DFT results

At the the Hubbard-I limit (on PBEsol, with multiplets scaled to measurement) level, ErCoSi₂ (space group #63) shows a valence state of the f-block ion (Hubbard-I limit) of 3 and an energy to transfer an electron from the valence band to the f shell (Hubbard-I) of 3.1 eV. At the the Hubbard-I limit (on PBEsol, with multiplets scaled to measurement) level, YbAg₄ (space group #87) shows a valence state of the f-block ion (Hubbard-I limit) of 2. At the the Hubbard-I limit (on PBEsol, with multiplets scaled to measurement) level, LiSmSe₂ (space group #156) shows a valence state of the f-block ion (Hubbard-I limit) of 3 and an energy to transfer an electron from the valence band to the f shell (Hubbard-I) of 2.3 eV. According to the Hubbard-I limit (on PBEsol, with multiplets scaled to measurement), YbNiH₃ (space group #221) has a valence state of the f-block ion (Hubbard-I limit) of 2. At the the Hubbard-I limit (on PBEsol, with multiplets scaled to measurement) level, YbIrIn₅ (space group #123) shows a valence state of the f-block ion (Hubbard-I limit) of 2. At the the Hubbard-I limit (on PBEsol, with multiplets scaled to measurement) level, YbAgSn (space group #187) shows a valence state of the f-block ion (Hubbard-I limit) of 2. According to the Hubbard-I limit (on PBEsol, with multiplets scaled to measurement), Li₂CeBr₂Cl₄ (space group #12) has a valence state of the f-block ion (Hubbard-I limit) of 3 and an energy to transfer an electron from the valence band to the f shell (Hubbard-I) of 6.2 eV. According to the Hubbard-I limit (on PBEsol, with multiplets scaled to measurement), SmAuBi₂ (space group #129) has a valence state of the f-block ion (Hubbard-I limit) of 3 and an energy to transfer an electron from the valence band to the f shell (Hubbard-I) of 0.7 eV.